2H-aluminum nitride, (10-10)-oriented surface, 5.4 Å slab
functional: GGA-PBEsol
ionization potential: 5.7 eV
measured: AlN (P63mc): ionisation energy = 9.5 eV (air-exposed epitaxial film, unchanged after sputter and anneal, synchrotron ARUPS)

CuPt-ordered GaAlAs2 (space group R3m), (11-20) surface, 4.1 Å film
functional: HSE06@PBE
ionization potential: 5.8 eV

CdGePAs (space group #160), (11-20)-oriented surface, 8.2 Å slab
functional: GGA-PBEsol
ionization potential: 5.1 eV

CdAs, (010) film, t ≈ 8 Å, outermost As atoms replaced with Bi
functional: GGA-PBE
ionization potential: 4.0 eV

HfSi4C5 (space group #82), (1 0 0)-oriented surface, 7.1 Å slab
functional: r2SCANh
remark: doubtful: the step to a band edge, which was taken from another method's bands, may not hold here
ionization potential: 5.4 eV

SrCaPCl (space group #123), (1 1 0)-oriented surface, 9.1 Å slab
functional: PBEsol+D3(BJ)
ionization potential: 3.4 eV

MgPbSeTe (space group R3m), (11-20) surface, 8.5 Å film
functional: LDA
ionization potential: 5.3 eV

beta-tin nitride (space group #176), (0001)-oriented surface, 8.6 Å slab
functional: PBE+D3(BJ)
ionization potential: 5.7 eV
measured: Sn3N4 (Fd-3m): ionisation energy = 5.9 eV (film)

BaMgC2O6 (space group #166), (11-20)-oriented surface, 7.5 Å slab
functional: GGA-PBEsol
ionization potential: 6.5 eV

LuTaO4 (space group P2/c), (001) surface, 5.2 Å film
functional: GGA-PBE
ionization potential: 6.7 eV

CdSiNSb (space group #156), (11-20)-oriented surface, 5.9 Å slab
functional: LDA
ionization potential: 5.1 eV

In3Te2S, sheet
functional: GGA-PBE
remark: doubtful
ionization potential: 5.4 eV

NaAgClBr (space group R3m), (11-20) surface, 8.1 Å film
functional: GGA-PBE
ionization potential: 5.6 eV

Hg3O2Cl2 (space group #14), (0 0 1)-oriented surface, 6.4 Å slab
functional: PBE+D4
remark: doubtful: the cells may differ in a second way, such as a distortion that only some of them made, so their differences needn't come from the stated change
ionization potential: 6.6 eV

CuPt-ordered InGaP2 (space group #160), (11-20)-oriented surface, 8.0 Å slab
functional: LAK
ionization potential: 5.7 eV

MoSSe (space group #164), sheet, 3-layer slab
functional: r²SCAN
remark: doubtful
ionization potential: 4.8 eV

magnesium orthostannate (space group #55), (0 1 0)-oriented surface, 14.7 Å slab
functional: GGA-PBEsol
ionization potential: 6.7 eV

InCr3O4Cl4, sheet
functional: r²SCAN
remark: doubtful
ionization potential: 6.4 eV

reidite (ZrSiO4) (space group I41/a), (001) surface, 13.1 Å film
functional: GGA-PBE
ionization potential: 7.5 eV

aluminum arsenide, (10-10) film, t ≈ 14 Å, outermost As atoms replaced with P
functional: LDA
ionization potential: 5.6 eV

tiemannite (mercury selenide), (1 1 0)-oriented surface, 11.1 Å slab
functional: GGA-PBE
ionization potential: 5.3 eV
measured: HgSe (F-43m): ionisation energy = 5.8 eV (photoelectric threshold)

2H-WTe2 (space group P63/mmc), sheet, 4 layers
functional: LDA
ionization potential: 4.8 eV

cubic strontium fluoride, (3 1 1)-oriented surface, 13.9 Å slab
functional: LAK
remark: doubtful: the cell's symmetry or starting geometry may have kept it from a lower structure
ionization potential: 7.2 eV
measured: SrF2 (Fm-3m): ionisation energy = 10.96 eV (printed as work function, Fermi energy plus half the gap)

magnesium oxide, (001) film, t ≈ 8 Å, outermost Mg atoms replaced with Zn
functional: r2SCAN+rVV10
ionization potential: 5.0 eV